Q: What does PBE give for rhombohedral CuNbO3 (space group No. 167) (remark: doubtful)?
A: The m_h* (harmonic average over directions) is 2.344 m₀.

When ZnIn2S4 (Fd-3m) is measured, the volume is 21.21 Å³/atom (diffraction).
Q: What does PBEsol give for cubic ZnIn2S4?
A: The volume per atom is 21 Å³ per atom.

Task: estimate the rev-vdW-DF2 result for a sheet of NbS2 (on the lattice of MoS2).
Answer: density of states within about 0.2 eV of the Fermi energy 0.816 states/eV per atom

Task: estimate the PBE result for a two-dimensional (2D) nanosheet of VSn2PtS8 (-1.6% biaxial strain in its plane).
Answer: workfunction 5.8 eV

Q: What does PET-OMat-S (machine-learned potential) give for orthorhombic ZrW3Si2Ge2 (space group No. 25) (remark: doubtful: it relaxed to a cell whose proportions differ from the given one's by over 8%)?
A: The lowest optical-branch frequency at the BZ center (negative for an imaginary mode) is 67.40 cm-1.

Task: estimate the PBEsol result for tetragonal GeYSbS4 (space group No. 119) (at 3 GPa).
Answer: volume per atom 22 Å³ per atom

Task: estimate the PET-MAD-S 1.6 (machine-learned potential) result for cubic CaMgS2 (space group No. 227).
Answer: shear modulus (VRH average) 44.92 GPa, isotropic Young's modulus in the Voigt–Reuss–Hill (VRH) scheme 110.9 GPa, maximum zone-centre vibrational frequency of the computational cell 323.4 cm-1, E − E(R-3m ordering) 0.452 meV per atom, Voigt-Reuss-Hill Poisson ratio ν_VRH 0.234 and isotropic aggregate V_P 7.011 km/s

Q: What does r2SCAN+rVV10 give for a sheet of Ge2SeTe (-1% uniaxial strain in its plane, at right angles to a shortest lattice vector)?
A: The a-axis lattice constant is 4.048 Å, the lattice parameter b is 4.308 Å, the mean nearest-neighbor separation is 2.615 Å, the thickness d from the bottommost to the topmost atom is 8.751 Å, the distance from tellurium to the closest atom in its first coordination shell is 2.761 Å and the in-plane transverse strain is 0.353 %.

Task: estimate the LDA (VWN) result for hexagonal Ni2Si.
Answer: density of states within about 0.2 eV of the Fermi energy 0.554 states/eV per atom

Q: What does PBEsol give for monoclinic Lu2AlGaO6 (space group No. 8)?
A: The volume per atom is 12 Å³ per atom.

Q: What does PET-MAD-S 1.6 (machine-learned potential) give for monoclinic BaBeS4 (space group No. 14)?
A: The lowest optical-branch frequency at the BZ center (negative for an imaginary mode) is -285.9 cm-1.

Task: estimate the optB88-vdW result for cubic ScPtAgGa (space group No. 216).
Answer: density of states within about 0.2 eV of the Fermi energy 0.400 states/eV per atom and mean carrier speed at the Fermi energy 5.998 10⁵ m/s

Q: What does PBEsol give for rhombohedral Mg2Sn3O5 (space group No. 160)?
A: The D_calc is 5.306 g cm⁻³, the mean nearest-neighbor separation is 2.114 Å, the a-axis lattice constant is 3.281 Å, the cell parameter along the c axis is 48.83 Å and the avg. NN distance at the Sn site (4 neighbors) is 2.311 Å.

Q: What does LDA give for tetragonal TaMoGeSi3 (space group No. 99)?
A: The ΔE_f is -0.4 eV atom⁻¹.

When SiSe2 (Ibam) is measured, the volume is 28.28 Å³/atom (diffraction).
Task: estimate the PBE result for tetragonal SiSe2 (space group No. 122).
Answer: volume per atom 28 Å³ per atom

Q: What does PBEsol give for orthorhombic LaAu (space group No. 63) (+1% biaxial strain in the (001) plane) (remark: without LO-TO splitting)?
A: The highest optical phonon frequency at Γ is 120 cm-1.

In the lab, Mo0.25W0.75S2 (alloy, P63/mmc) shows an optical gap of 1.9 eV (1 layer, reflectance contrast at room temperature).
Q: What does PBEsol give for hexagonal W3MoS8 (space group No. 187) (at 8 GPa)?
A: The computed band gap is 0.4 eV.

Task: estimate the PBEsol result for Ag5AuSn2 (space group Amm2).
Answer: density of states within about 0.2 eV of the Fermi energy 0.268 states/eV per atom

Q: What does vdW-DF-C09 give for trigonal Ta2N (space group No. 162)?
A: The density of states within about 0.2 eV of the Fermi energy is 0.344 states/eV per atom.

Q: What does PBE give for cubic Mg2AuAg (space group No. 225) (-1.5% biaxial strain in the (111) plane) (remark: doubtful)?
A: The strain-induced change in total energy is 4.038 meV per atom.

Task: estimate the rev-vdW-DF2 result for cubic Ga4P (space group No. 215).
Answer: volume per atom 21 Å³ per atom

In experiments on NaBr (Fm-3m) at ambient pressure, the band gap is 7.1 eV.
Q: What does HSE06 give for rock salt NaBr (at 4 GPa)?
A: The computed band gap is 5.8 eV.

In the lab, unstrained Mn3TeO6 (R-3) shows a band gap of 2.6 eV (powder, UV-vis diffuse reflectance).
Q: What does PBE give for rhombohedral Mn3TeO6 (space group No. 148) (-1% biaxial strain in the (0001) plane) (remark: not the ground state)?
A: The computed band gap is 0.0 eV.

Q: What does PBEsol give for tetragonal Fe4Pt5Ni7 (space group No. 115) (+3% shear strain between [100] and [001])?
A: The mean nearest-neighbor separation is 2.529 Å, the distance from nickel to the closest atom in its first coordination shell is 2.514 Å and the maximum first-shell Ni–neighbour separation r_max is 2.727 Å.

Q: What does SevenNet-l3i5+D3(BJ) (machine-learned potential) give for monoclinic SbVBr8 (space group No. 3) (-1.5% biaxial strain in the (010) plane)?
A: The strain-induced change in total energy is 0.796 meV per atom and the mean in-plane normal stress in the tension-positive convention is -0.288 GPa.

Task: estimate the PBEsol result for tetragonal GdFe2Ge2 (space group No. 139) (remark: doubtful: the run may have ended in a false, metastable or unconverged electronic or spin state).
Answer: spin polarization near the Fermi level 33.12 %

When TiO2 (P42/mnm) at ambient pressure is measured, the volume is 10.41 Å³/atom (diffraction).
Q: What does PBE give for orthorhombic TiO2 (space group No. 29) (at 6 GPa)?
A: The volume per atom is 10 Å³ per atom.

Task: estimate the rev-vdW-DF2 result for Ge2SbGaSe5 (space group P3m1).
Answer: ΔE_f -0.3 eV atom⁻¹

Task: estimate the PBEsol result for tetragonal WMoO6 (space group No. 103) (-1% biaxial strain in the (110) plane) (remark: doubtful).
Answer: electron effective mass m* 0.25 m₀

Task: estimate the PBEsol result for Zn2STe (space group R3m) (+0.8% biaxial strain in the (0001) plane).
Answer: out-of-plane strain ε_⊥ for the (0001) orientation -0.485 %

Task: estimate the PET-OMAD-S (machine-learned potential) result for orthorhombic CdHgMg2Se4 (space group No. 25) (+4.5% shear strain between [010] and [100]).
Answer: strain-induced change in total energy 1.386 meV per atom and shear stress 0.358 GPa

Task: estimate the PBE result for trigonal LaYO3 (space group No. 156) (+2.4% biaxial strain in the (0001) plane) (remark: doubtful).
Answer: m_h* (harmonic average over directions) 1.261 m₀